tetragonal TiGe$_3$O$_8$ [P$\bar{4}$m2] | DFT-r2SCAN | frequency of the highest optical mode at Γ in the computed cell 1098 cm^-1
rhombohedral Al$_5$InN$_4$As$_2$ [R3], +1.6% isotropic strain within the (0001) plane | DFT-PBEsol | lowest zone-center optical phonon frequency (negative if imaginary) 90.00 cm^-1 | average ε$_∞$ 7.266 | mean long-wavelength refractive index 2.696
CaSnN2 [I-42d] | PET-OMAD-S (machine-learned potential) | lowest zone-center optical phonon frequency (negative if imaginary) 176.9 cm^-1
orthorhombic WMn$_2$Si [Ama2] | DFT-r2SCAN | B$_0$ 282 GPa
Tl2CdZnF6 [P4/mmm] | DFT (LDA) | volume per atom 15 A^3/atom
rhombohedral SiGe$_3$ [R3m], +1.5% isotropic strain within the (0001) plane | MACE-MPA-0 (machine-learned potential) (remark: without LO-TO splitting) | highest Γ-point phonon frequency 330 cm^-1
Mo2CrS2Se4 [P3m1], -1% biaxial strain in the (0001) plane | HSEsol (remark: not the ground state; doubtful: the gap is so narrow that the bands may be crossed or inverted) | theoretical band gap 0.0 eV
rhombohedral Pt$_3$Ru$_2$ [R$\bar{3}$m] | r²SCAN+SOC | volume per atom 15 A^3/atom
GaAl4As4Sb [I-4m2] | mBJ (remark: doubtful) | directional harmonic mean hole mass ⟨1/m$_h$*⟩⁻¹ 0.292 m0
Sr2AuO2Br [R-3m] | DFT-r2SCAN | density ρ 5.777 g/cc | mean nearest-neighbour (NN) spacing 2.355 Å | unit-cell parameter a 4.072 Å | length of lattice vector c 29.07 Å | mean bond length between the Sr site and its 3 nearest neighbours 2.416 Å
hexagonal Sn$_3$RhIr$_2$Mg$_3$ [P$\bar{6}$2m], cell parameters taken from Mg$_3$Ir$_2$RhGa$_3$ | DFT-r2SCAN | theoretical band gap 0.0 eV
tetragonal InAu$_2$Cu [P4/mmm] | PET-OMAD-S (machine-learned potential) | VRH shear modulus G 17.53 GPa | VRH Young's modulus 50.23 GPa | elastic tensor component C$_{11}$ 139.4 GPa | elastic tensor component C$_{12}$ 106.8 GPa | elastic tensor component C$_{13}$ 121.9 GPa | elastic tensor component C$_{33}$ 145.4 GPa
monoclinic Ga$_3$InN$_4$ [Pm] | rev-vdW-DF2 | theoretical band gap 1.0 eV [measured: Ga3InN4 (alloy, P63mc): band gap 2.55 eV (film, 105 nm, 295 K, optical transmission)]
trigonal HgGeS [P3m1], -1.2% isotropic strain within the (0001) plane | rVV10 | lowest zone-center optical phonon frequency (negative if imaginary) 21.50 cm^-1
MgIn2Se4 [I-42m], +1.6% biaxial strain in the (110) plane | DFT-HSE06 | lowest zone-center optical phonon frequency (negative if imaginary) 65.46 cm^-1
orthorhombic VTi$_2$Si$_2$Ge [Cmmm] | DFT (LDA) (remark: doubtful: it includes the strain energy of another functional's geometry) | formation energy -0.5 eV/atom
monoclinic AlInBP$_3$ [Cm] | DFT-PBEsol (remark: doubtful) | static dielectric constant ε$_0$ 13
hexagonal TiSi$_2$C$_3$ [P6$_3$mc] | DFT-PBEsol | static dielectric constant ε$_0$ 17
CdY2SiO6 [R-3] | AM05 (remark: doubtful) | directional harmonic mean hole mass ⟨1/m$_h$*⟩⁻¹ 2.148 m0
NaLiIn2O4 [I-4] | DFT-r2SCAN | density ρ 4.689 g/cc | mean nearest-neighbour (NN) spacing 2.077 Å | unit-cell parameter a 4.865 Å | Na–neighbour distance averaged over the 4 closest atoms 2.247 Å | Li–neighbour distance averaged over the 4 closest atoms 2.047 Å
monoclinic InCdTi$_{10}$ [C2/m], uniaxially strained by -3% along [100] | HSE12 | volume per atom 18 A^3/atom
L10 PdMn, uniaxially strained by +2% along [001] | r²SCAN+SOC | total magnetic moment per atom 0.0 μ_B/atom
rhombohedral Zn$_4$NiY [R3m] | DFT-HSE06 | lowest zone-center optical phonon frequency (negative if imaginary) 71.62 cm^-1
monoclinic Al$_2$CuMo$_3$ [P2/m] | PET-OMat-S (machine-learned potential) | lowest zone-center optical phonon frequency (negative if imaginary) 38.27 cm^-1
orthorhombic Sc$_2$Se$_2$Te [Immm] | PET-OMAD-S (machine-learned potential) | volume per atom 26 A^3/atom
Sr2ZnO3 [Immm] | DFT-PBEsol | formation energy -2.2 eV/atom
Ti2N2O [Fmmm] | r²SCAN+D3(BJ)-ATM | frequency of the highest optical mode at Γ in the computed cell 880.5 cm^-1
tetragonal AlPd$_2$Ta [P4/mmm] | optB88-vdW | density of states N(E) averaged over approximately E$_F$ ± 0.4 eV 0.612 states/eV per atom
monoclinic BeMg$_2$O$_3$ [Cc] | DFT-HSE06 | theoretical E$_g$ (direct) 5.925 eV
tetragonal Al$_4$FeCr$_3$ [P4/mmm] | DFT-HSE06 (remark: not the ground state; doubtful) | volume per atom 14 A^3/atom
tetragonal ZnCrNb$_2$ [P4/mmm] | DFT-PBEsol | volume per atom 15 A^3/atom
orthorhombic Bi$_2$SO$_6$ [Ccce] | GW (G0W0@HSE06) | theoretical band gap 4.1 eV